CuAgB₂S₄ [#82], under biaxial strain of -1.2% in the (100) plane by HSE06 hybrid DFT → atomic volume 15.0 A^3/atom
WGeSi [#123] by r2SCAN meta-GGA → atomic volume 14.2 A^3/atom
Al₂Se₃ [#8] by rVV10 → atomic volume 23.8 A^3/atom; vs measured: Al2Se3 (Cc): volume = 24.63 Å³/atom (diffraction)
Co2AlGe2 [P-3m1] by r2SCAN meta-GGA → atomic volume 13.2 A^3/atom